DFT results

Within DFT-PBEsol, MgNd in P4/mmm (-1% biaxial strain in the (001) plane) is found to have a D(E) averaged from about 0.4 eV below to about 0.4 eV above EF of 3.899 states/eV per atom and a maximum spin magnetic moment on a single atom of 3.284 Bohr magnetons. Experimentally, MgNd (Pm-3m) has an ordered moment of 2.56 μB (for Nd, give or take 0.1, at 1.6 K, by neutron diffraction, on a powder).

TaSi3Ge4 in P-43m was studied in DFT-PBE, where its lowest q = 0 optical phonon frequency ν_opt (minus sign if imaginary) equals 67.56 cm⁻¹.